Simulation summary

At the Stillinger-Weber (force field) level, ZnHgCd2Te4 (P3m1, trigonal) shows a cell volume per atom of 32 Å3/atom.
In experiments on C (diamond, Fd-3m), the smallest direct gap is 7.12 eV (natural diamond, onset of direct absorption, optical absorption). At the rev-vdW-DF2 level, C (Ia-3, cubic) shows a theoretical lowest direct band-gap energy E_dir of 2.624 eV.
As measured, AuMg (Pm-3m) has a volume of 17.31 Å³/atom (diffraction). At the EAM (force field) level, B2 AuMg shows a cell volume per atom of 19 Å3/atom.
At the DFT-PBEsol level, MnNi (P4/mmm, tetragonal) (+1.5% uniaxial strain along [001], other dimensions held) (remark: doubtful) shows a density of electronic states g(E) within roughly 0.4 eV on either side of the Fermi level of 0.946 states/eV per atom.
As measured, unstrained CeO2 (fluorite, Fm-3m) has a highest zone-centre phonon of 465 cm⁻¹. According to PBE+D3(BJ), cubic CeO2 (-1% uniaxial strain along [110]) (remark: without LO-TO splitting) has an ω_max(Γ) of 420 cm-1.
According to DFT-PBEsol, Sn3Ge4Si3 (Cm) (-2% biaxial strain in the (001) plane) has a density of electronic states g(E) within roughly 0.2 eV on either side of the Fermi level of 0.121 states/eV per atom, a strain-induced change in total energy of 7.914 meV per atom and an average in-plane normal stress (+ tensile, − compressive) of -2.387 GPa.
According to DFT-PBEsol, brannerite-type V2MnO6 has an average distance from the Mn site to its 2 nearest neighbors of 1.978 angstrom.
At the DFT-PBEsol level, SnMg4GeSi2N8 (P1, triclinic) (-2% uniaxial strain along [001]) shows a longest N bond length in the first coordination shell of 2.104 angstrom and an avg. transverse strain εT of 0.644 %.
According to DFT-r2SCAN, Ir2Ni (Immm, orthorhombic) has a mass per unit volume of 18.71 g cm⁻³, an average nearest-neighbor distance of 2.609 angstrom, a lattice constant a of 2.708 angstrom, a b-axis length of 3.693 angstrom, a c of 7.865 angstrom and an average distance from the Ir site to its 12 nearest neighbors of 2.648 angstrom.
At the DFT (LDA) level, GaInPSb (Pmm2, orthorhombic) shows a cell volume per atom of 26 Å3/atom.
According to DFT-r2SCAN, TiCoRuSi6 (I4mm, tetragonal) (remark: doubtful: it includes the strain energy of another functional's geometry) has a formation energy from the elements of -0.3 eV per atom.
At the DFT-PBE level, TiZr2O6 (P-3m1, trigonal) (at 3 GPa) shows a theoretical lowest direct band-gap energy E_dir of 2.038 eV.
According to HSEsol, Sn2TiS5Se (P3m1, trigonal) (+2.25% uniaxial strain along [0001], other dimensions held) (remark: doubtful: the step to a band edge, which was taken from another method's bands, may not hold here) has a theoretical lowest direct band-gap energy E_dir of 0.885 eV.
According to DFT (LDA), an ultrathin sheet of CuI has an electron affinity χ of 2.8 eV.
At the PET-OMat-S (machine-learned potential) level, CoFeB2 (I-4m2, tetragonal) (+1% uniaxial strain along [100], other dimensions held) shows a strain-induced change in total energy of 0.931 meV per atom and a σ_uniaxial (tensile > 0) of 3.792 GPa.
At the GFN1-xTB (tight binding) level, AlB5As6 (Amm2, orthorhombic) (remark: doubtful: it relaxed to a cell whose proportions differ from the given one's by over 8%; without LO-TO splitting) shows an ω_max(Γ) of 950 cm-1.
At the DFT-PBEsol level, Sc2InLaO6 (R32, rhombohedral) shows a cell volume per atom of 13 Å3/atom.
According to DFT-PBEsol, Pt2Mo-type Ni2V (Immm, orthorhombic) (-1% biaxial strain in the (100) plane) has a theoretical bandgap energy of 0.0 eV.
At the DFT-PBEsol level, In2Ag2Si (Cm, monoclinic) (at 8 GPa) shows a density of electronic states g(E) within roughly 0.2 eV on either side of the Fermi level of 0.343 states/eV per atom.
At the MACE-MPA-0 (machine-learned potential) level, GaIn3As4 (R3m, rhombohedral) shows a formation energy from the elements of -0.3 eV per atom.
According to DFT-PBE, Ni9PtMn2 (P4/mmm, tetragonal) has a density of electronic states g(E) within roughly 0.4 eV on either side of the Fermi level of 1.217 states/eV per atom, a spin polarisation in the vicinity of the Fermi level of -26.19 % and a highest spin magnetic moment among all atomic sites of 3.356 Bohr magnetons.
At the PBE+rVV10L level, PtOTe (P3m1, trigonal) shows a cell volume per atom of 17 Å3/atom.
At the DFT-PBEsol level, Cd2ZnTe3 (P3m1) shows a cell volume per atom of 32 Å3/atom.
As measured, unstrained AgF2 (alpha-AgF2, Pbca) has a band gap of 2.2 eV (ceramic, spectroscopic ellipsometry). According to r2SCAN+D3(BJ), α-AgF2 (-3% uniaxial strain along [100]) has a theoretical bandgap energy of 0.0 eV.